First-principles data

When Sr4As2N (I4/mmm) is calculated with PET-OMat-S (machine-learned potential), the lowest zone-center optical phonon frequency (negative if imaginary) is 59.32 cm-1.
When cobalt digermanide (#140) is calculated with PBEsol, the ρ × λ parallel to the c axis is 16.27 10⁻¹⁶ Ω m².
When SrTlB₂O₆ (#148) is calculated with PBEsol, the cell volume per atom is 12.9 Å3/atom.
When MgSi (#11) is calculated with HSE06, the calculated band-gap energy is 0.00 eV.
We ran r2SCAN on Rb2CuAgZn2Se4 (C2/m) (-1.6% uniaxial strain along [100]) and found that its d_max from Rb to its first coordination shell is 4.492 Å and its avg. transverse strain εT is 0.472 %.
When In₅N₄P (#160) is calculated with PBEsol, the DOS near EF (about ±0.2 eV) is 0.062 states/eV per atom.
When ScInZn2Rh2O8 (C2/m) is calculated with r2SCAN+rVV10, the hole effective mass (harmonic mean over directions) is 1.772 m0 and the alloy formation enthalpy from the Imma parent compounds ScZnRhO₄ and InZnRhO₄ is 3.436 meV/atom.
When Cd₄HgS₄Te (#119) is calculated with PBEsol (remark: without LO-TO splitting), the highest phonon wavenumber at q = 0 (without LO–TO splitting) is 271 cm-1.
When cristobalite-type boron orthophosphate (under 8 GPa pressure) is calculated with PBEsol, the G_VRH is 66.17 GPa, the VRH-averaged elastic modulus E is 158.0 GPa, the elastic stiffness c11 is 170.0 GPa, the elastic stiffness c12 is -14.03 GPa and the elastic stiffness c13 is 82.14 GPa.
We ran LDA on Na₃TeF (#221) (remark: without LO-TO splitting) and found that its highest phonon wavenumber at q = 0 (without LO–TO splitting) is 261 cm-1.
When PtAl (#129) is calculated with HSE06, the calculated band-gap energy is 0.00 eV. In experiments on PtAl (P213), the band gap is 0 eV (a metal, no gap).
When CaPb2WO6 (C2/m) is calculated with LDA (remark: doubtful: it includes the strain energy of another functional's geometry), the heat of formation is -2.30 eV per atom.
When pyrochlore Lu₂V₂O₇ is calculated with PBEsol+U, the magnetic moment is 0.18 μ_B/atom. When it is measured, the net moment is 0.176 μB/atom (at 5 K, by magnetisation measurements, on a polycrystal).
When MgCu2Zn3 (P6/mmm) is calculated with PBEsol, the lowest zone-center optical phonon frequency (negative if imaginary) is 20.15 cm-1, the ab-plane electron-phonon resistivity at 300 K is 11.91 μΩ-cm, the phonon-induced electrical resistivity in the c direction at 300 K is 6.447 μΩ-cm, the electron-phonon coupling constant λ is 0.365 and the electron mean free path (EMFP) at 300 K is 12.36 nm.
When Be₄Se₃O (#215) is calculated with MACE-MPA-0 (machine-learned potential), the cell volume per atom is 14.5 Å3/atom.
We ran GW (G0W0@PBEsol) on Ga₃Al₂As₃P₂ (#8) and found that its calculated band-gap energy is 1.88 eV.
We ran r2SCAN+rVV10 on wurtzite magnesium selenide (#186) (biaxial ε∥ = +1.5%, (11-20) plane) and found that its calculated minimum direct band gap is 3.223 eV. When unstrained MgSe (zinc blende, F-43m) is measured, the band gap is 4.05 eV (300 K).
We ran PBEsol on La₂Ag₆AlGa₃ (#187) and found that its incompressibility is 90 GPa.
We ran LDA on Cs₂ZnF₅ (#123) (biaxial ε∥ = +1%, (001) plane) and found that its E_strain is 0.472 meV/atom and its average of the two in-plane principal stresses (tension taken as positive) is 0.386 GPa.
We ran PET-OMAD-S (machine-learned potential) on RbAlPH (#186) (biaxial ε∥ = +3%, (0001) plane) (remark: without LO-TO splitting) and found that its highest phonon wavenumber at q = 0 (without LO–TO splitting) is 1640 cm-1.
We ran r2SCAN on GeSn₂ (#156) (under uniaxial strain of +4.5% in the [0001] direction) and found that its DOS near EF (about ±0.4 eV) is 0.143 states/eV per atom, its E_strain is 16.45 meV/atom and its axial stress under uniaxial loading (tensile positive) is 3.580 GPa.
When Pb₂ZnI₆ (#162) is calculated with SCAN+rVV10, the cell volume per atom is 39.9 Å3/atom.
We ran PET-OMat-S (machine-learned potential) on Mg₂HgZn₂Te₅ (#160) and found that its incompressibility is 36 GPa.
When Sr₂Zn₂OSe₂F₂ (#139) (using the Ba₂Zn₂OSe₂F₂ cell parameters) is calculated with HSE06+BSE, the binding energy of the lowest Q = 0 exciton is 0.515 eV and the refractive index at 589 nm including excitonic effects is 2.445.